| crystal | space group | case | method | remark | result | lab value |
|---|---|---|---|---|---|---|
| ZrNiZn4 | R3m, no. 160 | - | r2SCAN meta-GGA | - | volume 15 A^3/atom | - |
| La4Ni3Sn8 | Pmm2, no. 25 | - | r2SCAN+rVV10 | - | bulk modulus B 76 GPa | - |
| Zr2Ta2C3 | C2/m, no. 12 | argon interstitial defect | r2SCAN meta-GGA | - | interstitial argon binding energy -8.05 eV; volume occupied by a single inserted Ar atom 18.0 Å³; change in total magnetic moment of the cell on adding one Ar atom 0.00 μB | - |
| LuAg16B15Se32 | I-4 | - | r2SCANh | - | volume 20 A^3/atom | - |
| MgHf3Pt2 | Pmc21 | - | r2SCAN meta-GGA | - | D_calc 13.17 g/cc; E_compound − E_competing phases 28 meV/atom; atomisation energy per atom 6.18 eV per atom; density of states at the Fermi energy 0.59 per eV per atom | - |
| Mn3SnC | Pm-3m, no. 221 | (310) slab | r2SCAN meta-GGA | - | work function 4.2 eV | - |
| ordered Cd0.25Zn0.75Se | I-42m, no. 121 | - | DD-r2SCANH with spin-orbit coupling | - | theoretical E_g 2.4 eV | Cd0.25Zn0.75Se (alloy, F-43m): band gap 2.46 eV (film, 15 K, photoluminescence) |
| Bi2MgTe4 | R-3m, no. 166 | - | G0W0 from r2SCAN | - | quasi-particle gap from single-shot GW 1.12 eV | - |
| La3Cu3Sb4 | I-43d, no. 220 | - | evGW0 | - | theoretical E_g 0.6 eV | - |
| Ca3AlO | Pm-3m, no. 221 | (100) slab | r2SCAN meta-GGA | - | non-dissociative NH3 adsorption energy with the r2SCAN functional -0.59 eV | - |
| ThRhSn | P-62m, no. 189 | - | r2SCAN meta-GGA | - | D_calc 11.12 g/cc; E_compound − E_competing phases -114 meV/atom; atomisation energy per atom 5.83 eV per atom; density of states at the Fermi energy 0.22 per eV per atom | - |
| calcium ferrite-type SrIn2O4 | - | carriers: electrons | HSE06 hybrid DFT | - | smallest HSE06 direct gap between the first and second conduction bands near the band edge (up to 5 eV) 1.67 eV | - |
| Hf2Fe3Cu | P63/mmc, no. 194 | - | r2SCAN meta-GGA | - | D_calc 11.33 g/cc; E_compound − E_competing phases 85 meV/atom; atomisation energy per atom 5.26 eV per atom; density of states at the Fermi energy 0.67 per eV per atom | - |
| FeNiSb4 | P2/m, no. 10 | - | r2SCAN meta-GGA | - | modulus of rigidity (G) 46 GPa; Young's modulus E 117 GPa | - |
| CeFeGe3 | I4mm | neutral Fe vacancy | r2SCAN meta-GGA | - | change in net magnetic moment per vacancy 0.16 μB | - |
| CrVO3 | R3c, no. 161 | - | r2SCAN+U+rVV10 | the magnetic order is undecided | max. atomic moment 2.37 μB; volume magnetization μ_0M 0.00 T; FM stabilisation energy against the most favourable competing order -31 meV per magnetic atom | - |
| YbIn2 | P63/mmc, no. 194 | (21-30) slab | r2SCAN+rVV10 | perhaps lowered by a distortion | surface energy γ 1.1 J/m2 | - |
| ZnInGaSe4 | I-4, no. 82 | - | HSE06 hybrid DFT | - | theoretical E_g 2.2 eV | - |
| Li2NiIn8 | P4/mmm | - | r2SCAN meta-GGA | - | total magnetic moment per atom 0.0 μ_B/atom | - |
| ordered Hg0.5Zn0.5O | R-3m, no. 166 | - | a fit to the RPA's screening (on r2SCAN's bands) | - | inverse screening radius 1.37 Å⁻¹ | - |
| NiSiO3 | C2/c, no. 15 | - | r2SCAN+U, without spin-orbit coupling, over all directions | or more | electron band mass 50.00 m₀ | - |
| Hf5NiSn3 | P63/mcm, no. 193 | (10-10) slab | RPBE | - | RPBE-calculated hydrogen adsorption energy ΔE_H* -0.99 eV; RPBE-calculated sulfur adsorption energy ΔE_S* -2.584 eV; ΔE_H* − ΔE_S* (RPBE) 1.59 eV | - |
| Mo3Co3C | Fd-3m, no. 227 | - | r2SCAN meta-GGA | - | modulus of rigidity (G) 102 GPa; Young's modulus E 269 GPa | - |
| Hf2CdBi2 | I4/mmm, no. 139 | - | r2SCAN meta-GGA | - | volume 26 A^3/atom | - |